DFT results

formula	symmetry	case	theory	remark	result	experimental value
Cu2ZnSnSe4	I-42m	at 8 GPa	WC	without LO-TO splitting	highest-frequency Γ mode without LO–TO splitting 279 cm-1	Cu2ZnSnSe4 (I-4) at ambient pressure: highest zone-centre phonon = 236 cm⁻¹ (powder, Raman)
orthorhombic PdNiGeSi	#25	at 3 GPa	PET-OMat-S (machine-learned potential)	-	volume per atom 14 Å³/atom	-
WMoS4	-	atomically thin sheet, uniaxial strain ε_yy = +1.5%, y in-plane and ⊥ shortest lattice vector	Stillinger-Weber (force field)	without LO-TO splitting	highest-frequency Γ mode without LO–TO splitting 498 cm-1	-
baddeleyite-type TiO2	P21/c	-	GGA-PBEsol	-	electron effective mass 1.83 mₑ	TiO2 (anatase, I41/amd): electron mass = 1 m_e (smallest effective mass, slightly oxygen-deficient)
orthorhombic Ga2AlPAs2	#44	-	GGA-PBE	-	calculated smallest valence-to-conduction band gap at the same k-point 1.071 eV	-
monoclinic Cs2FeGaS4	#5	under biaxial strain of +3% in the (001) plane	GGA-PBE	-	calculated band gap E_g 0.8 eV	-
trigonal InGaAlN3	#156	under biaxial strain of -1.5% in the (0001) plane	GGA-PBE	doubtful	m_h* (harmonic average over directions) 0.386 mₑ	-
rhombohedral KLaNBr	#160	under biaxial strain of +0.8% in the (11-20) plane	GGA-PBEsol	-	volume per atom 25 Å³/atom	-